PET-MAD-S 1.6 (machine-learned potential) run on As4 Ga3 In2 Sb1 (#119) finished: K0 = 56 GPa
PET-OMAD-S (machine-learned potential) run on As1 Ga2 In1 Sb2 (#44) finished: formation enthalpy = -0.15 eV per atom
PBEsol run on Ge1 Hg2 P4 Sn1 (#82) finished: elastic constant C44 = 46.08 GPa, Poisson's ratio (Hill) = 0.290, longitudinal sound velocity vl (polycrystalline) = 4.285 km/s, transverse acoustic velocity vT in polycrystalline form = 2.330 km/s, Debye temperature from elastic wave velocities = 270.0 K
BEEF-vdW run on TiRhCuSn (F-43m) finished: formation enthalpy = -0.43 eV per atom
HSE06 run on Ge1 Hf2 (#140), biaxially strained by -1% in the (001) plane finished: volume = 19.1 Å³ per atom
PBEsol run on HgPbF6 (R-3) (remark: doubtful) finished: lowest zone-center optical phonon frequency (negative if imaginary) = 74.58 cm⁻¹, ε∞ (isotropic average) = 3.208, zero-frequency electronic refractive index (directional average) = 1.791
rev-vdW-DF2 run on Bi2S2Te (C2/m), +1.5% uniaxial strain along [100] finished: calculated bandgap energy = 0.87 eV
HSE06 run on CdZn4S2Te3 (R3m) finished: calculated minimum vertical band gap = 1.343 eV
r2SCAN run on Ti2BiAs3 (Fmm2) finished: volume = 18.8 Å³ per atom
PBEsol run on Au1 C2 Rb1 (#123), uniaxial strain ε = -1.5% along [001] finished: strain-induced change in total energy = 7.685 meV atom⁻¹, uniaxial tensile stress (negative in compression) = -6.562 GPa
PBEsol run on La1 O2 Y1 (#166), 1.5 GPa (remark: without LO-TO splitting) finished: ω_max(Γ) = 575 cm⁻¹
PET-OMAD-S (machine-learned potential) run on Bi1 Ga4 P2 Sb1 (#115) finished: volume = 24.6 Å³ per atom
r2SCAN+rVV10 run on As2 Ga1 In5 Sb4 (#5), biaxially strained by +4.5% in the (001) plane finished: volume = 32.9 Å³ per atom
r2SCAN run on Ta3AlC2 MAX phase, 16 GPa finished: volume = 12.4 Å³ per atom; vs experiment: Ta3AlC2 (P63/mmc) at ambient pressure: volume 13.32 Å³/atom (293 K, diffraction)
HISS run on Li1 Na1 O1 (#216) finished: calculated minimum vertical band gap = 5.673 eV
MACE-MPA-0+D3(BJ) (machine-learned potential) run on B2 Ga5 In1 Sb8 (#160), uniaxial strain ε = -2% along [11-20] finished: lowest zone-center optical phonon frequency (negative if imaginary) = 20.16 cm⁻¹
LDA run on F6 In1 Ta1 (#225) finished: volume = 23.6 Å³ per atom
r2SCAN run on Ca1 Cd1 O2 (#62) finished: volume = 13.6 Å³ per atom
RPA@r2SCAN run on S1 Se1 Sn1 Sr1 (#123) finished: formation enthalpy = -1.41 eV per atom
SevenNet-l3i5+D3(BJ) (machine-learned potential) run on CdN6 (C2), +2.4% uniaxial strain along [100] finished: strain-induced change in total energy = 0.743 meV atom⁻¹, uniaxial tensile stress (negative in compression) = 0.679 GPa
SCAN+rVV10 run on SnSi3 (Cmcm) finished: calculated minimum vertical band gap = 0.602 eV
r2SCAN run on Zn8AgAu (P2/m) finished: average of the 12 shortest interatomic distances from the Zn site = 2.767 Å
LDA run on ordered Cd0.75Zn0.25S (#215) (remark: doubtful) finished: ε∞ (isotropic average) = 6.516, zero-frequency electronic refractive index (directional average) = 2.553
HSE06 run on Hf2 Si6 W1 (#21) finished: D(E) averaged from about 0.2 eV below to about 0.2 eV above EF = 0.181 states/eV per atom